We ran r²SCANh on LuY<sub>3</sub>Bi<sub>8</sub>Ta<sub>4</sub>O<sub>28</sub> (space group P2/m) and found that its theoretical band gap is 3.48 eV.
We ran r²SCANh on Cu<sub>16</sub>Zn<sub>8</sub>TiSi<sub>7</sub>S<sub>32</sub> (space group Cm) (spin-unpolarized) and found that its theoretical band gap is 1.92 eV.
We ran r²SCAN+rVV10 on Rb<sub>3</sub>Br<sub>2</sub>Cl (space group I4/mmm) and found that its theoretical band gap is 4.95 eV.
When SrZrSe<sub>3</sub> (space group Pnma) is calculated with HSE, the theoretical band gap is 0.75 eV.
We ran HSE on Pt<sub>2</sub>Al (space group Pnma) and found that its theoretical band gap is 0.00 eV.
We ran HSE on Ca2LaTaO6 (space group P21) and found that its theoretical band gap is 5.93 eV.
When Ga<sub>3</sub>AsTeSe<sub>2</sub> (space group Cm) is calculated with G0W0 with spin-orbit coupling, the theoretical band gap is 1.22 eV.
When Ga<sub>10</sub>Ge<sub>2</sub>O<sub>19</sub> (space group Pm) is calculated with DD-r²SCANH with spin-orbit coupling, the theoretical band gap is 5.42 eV.
When AgMgGaTe<sub>3</sub> (space group Cm) is calculated with r²SCAN+rVV10, the theoretical band gap is 0.58 eV.
When K<sub>16</sub>Si<sub>8</sub>PoSe<sub>7</sub>S<sub>16</sub> (space group Cm) is calculated with HSE, the theoretical band gap is 3.23 eV.
When Cu2Al3 (space group P-3m1) is calculated with r²SCAN, the theoretical band gap is 0.00 eV.
We ran r²SCAN+rVV10 on Ag4TeSe5 (space group P-1) and found that its theoretical band gap is 0.37 eV.
We ran r²SCAN+U on Y16Mo15O44(AsO4) (space group P-1) and found that its theoretical band gap is 2.70 eV.
We ran HSE on tetragonal CaTiO<sub>3</sub> perovskite and found that its theoretical band gap is 3.85 eV. Measurements on CaTiO3 (perovskite, Pnma) find a band gap of 3.5 eV (approximate).
When La<sub>17</sub>Sc<sub>6</sub>MoO<sub>36</sub> (space group P1) is calculated with HSE, the theoretical band gap is 3.17 eV.
When TlBi<sub>2</sub>O<sub>6</sub> (space group P-31m) is calculated with r²SCAN, the theoretical band gap is 0.00 eV.
When AuHf<sub>8</sub>Ti<sub>15</sub>O<sub>48</sub> (space group Cm) is calculated with HSE, the theoretical band gap is 2.10 eV.
When BaPd2S4 (space group P21/m) is calculated with r²SCAN, the theoretical band gap is 1.07 eV.
When Ag<sub>3</sub>InF<sub>7</sub> (space group Cm) is calculated with HSE, the theoretical band gap is 0.46 eV.
When Al7VW12O48 (space group P1) is calculated with r²SCAN, the theoretical band gap is 0.94 eV.
When SrAl2O4 (space group P63) is calculated with HSE, the theoretical band gap is 5.83 eV. Measurements on SrAl2O4 (P21) find an optical gap of 6.5 eV (onset of fundamental absorption in VUV spectra).
We ran an optimally tuned hybrid with spin-orbit coupling on stannite Cu2ZnGeS4 and found that its theoretical band gap is 1.79 eV. In experiments on it, the band gap is 2.25 eV (stannite, 300 K, direct).
We ran TASK on stannite Cu<sub>2</sub>ZnSiTe<sub>4</sub> (space group I-42m) and found that its theoretical band gap is 0.90 eV. In the lab, it shows a band gap of 1.47 eV (tetragonal).
When InHf<sub>4</sub>N<sub>3</sub> (space group P6<sub>3</sub>/mmc) is calculated with HSE, the theoretical band gap is 0.00 eV.